Simulation summary

r²SCAN run on MgCd5S3Te3 (space group P3m1) finished: mean atomic volume = 29.9 Å³/atom
MACE-MPA-0 (machine-learned potential) run on Hg₃AsCl₂Br (space group No. 6) finished: mean atomic volume = 34.5 Å³/atom
PET-OMAD-S (machine-learned potential) run on hafnium tantalum carbide (Hf₅TaC₆) (space group No. 12) finished: mean atomic volume = 12.0 Å³/atom
EAM (force field) run on Fe5Al6 (space group Immm), +1% biaxial strain in the (010) plane finished: mean atomic volume = 14.7 Å³/atom
r²SCAN run on CsBaHgBi intermetallic (space group No. 216) finished: mean atomic volume = 41.6 Å³/atom
SevenNet-l3i5+D3(BJ) (machine-learned potential) run on C22H18O2 (space group P-1), at 2 GPa finished: mean atomic volume = 8.0 Å³/atom [observed: C22H18O2 (P-1) at ambient pressure: volume = 9.35 Å³/atom (100 K, diffraction)]
rVV10 run on hafnium niobium zirconium sulfide (HfNbZrS₆) (space group No. 146) finished: mean atomic volume = 21.7 Å³/atom
rev-vdW-DF2 run on tantalum tungsten sulfide (TaW₂S₆) (space group No. 8), [010] axis strained uniaxially by +0.8% finished: mean atomic volume = 18.3 Å³/atom
r²SCAN+D3(BJ) run on TiRe₂S₄Se₂ (space group No. 156), under 4 GPa finished: mean atomic volume = 18.6 Å³/atom
GGA-PBEsol run on tungsten nickel phosphide (WNiP) (space group No. 189), [0001] axis strained uniaxially by -3.6% finished: mean atomic volume = 11.9 Å³/atom
HSE run on PbCd3Te4 (space group R3m) finished: mean atomic volume = 38.1 Å³/atom
rev-vdW-DF2 run on Sn₂V₂STe₇ (space group No. 156) finished: mean atomic volume = 26.6 Å³/atom
r²SCAN+D3(BJ) run on CO₂ (space group No. 136) finished: mean atomic volume = 13.5 Å³/atom [observed: CO2 (Pa-3): volume = 14.82 Å³/atom (150 K, diffraction)]
GGA-PBEsol run on B20 CoSi (space group No. 198) finished: mean atomic volume = 10.5 Å³/atom
rVV10 run on C9H6FeO8 (space group P-1), at 1.5 GPa finished: mean atomic volume = 10.5 Å³/atom [observed: C9H6FeO8 (P-1) at ambient pressure: volume = 11.81 Å³/atom (100 K, diffraction)]
GGA-PBEsol run on Co₂Pt intermetallic (space group No. 164) finished: mean atomic volume = 12.3 Å³/atom
MACE-MPA-0 (machine-learned potential) run on Mn₂Co₄Pd intermetallic (space group No. 160) finished: mean atomic volume = 11.8 Å³/atom
PET-MAD-S 1.6 (machine-learned potential) run on BePbPSb (space group No. 9) finished: mean atomic volume = 24.7 Å³/atom
TM run on LiLa2AuO2Te2 (space group P-4m2) finished: mean atomic volume = 21.1 Å³/atom
r²SCAN run on CoAl₂SO₈ (space group No. 65) finished: mean atomic volume = 8.4 Å³/atom
r²SCAN+rVV10 run on PdS2O5 (space group C2/c), +2.4% biaxial strain in the (010) plane finished: mean atomic volume = 14.3 Å³/atom
MACE-MPA-0 (machine-learned potential) run on AgCu7 (space group Fm-3m) finished: mean atomic volume = 12.9 Å³/atom
CHGNet 0.3.0 (machine-learned potential) run on Ag₆AsPO₈ (space group No. 146), -3% biaxial strain parallel to (101̄0) finished: mean atomic volume = 14.5 Å³/atom
GGA-PBEsol run on Rb₂H₄AsPO₈ (space group No. 5) finished: mean atomic volume = 13.6 Å³/atom
r²SCAN run on molybdenum selenide (Mo₄Se₃) (space group No. 166) finished: mean atomic volume = 17.7 Å³/atom
r²SCAN run on Ca₂NiLi₃Ga₄ intermetallic (space group No. 115) finished: mean atomic volume = 18.7 Å³/atom
DFT-LDA run on copper aluminum oxide (CuAlO₂) (space group No. 122) finished: mean atomic volume = 10.5 Å³/atom [observed: CuAlO2 (R-3m): volume = 10.04 Å³/atom (diffraction)]
r²SCAN+D3(BJ) run on C₂₀H₂₀AsF₆O₄S₁₂ (space group No. 2), under 4 GPa finished: mean atomic volume = 10.0 Å³/atom [observed: C20H20AsF6O4S12 (P-1) at ambient pressure: volume = 12.47 Å³/atom (293 K, diffraction)]
r²SCAN run on tantalum niobium silicide (TaNb₂Si₂) (space group No. 127) finished: mean atomic volume = 15.8 Å³/atom
rev-vdW-DF2 run on Sn2PSe2 (space group R-3m) finished: mean atomic volume = 24.5 Å³/atom
SevenNet-l3i5 (machine-learned potential) run on Ti₄RuFe₃ intermetallic (space group No. 139), -1.5% biaxial strain parallel to (001) finished: mean atomic volume = 13.1 Å³/atom
GGA-PBEsol run on Ti₃Co₁₃ intermetallic (space group No. 187), under 16 GPa finished: mean atomic volume = 10.3 Å³/atom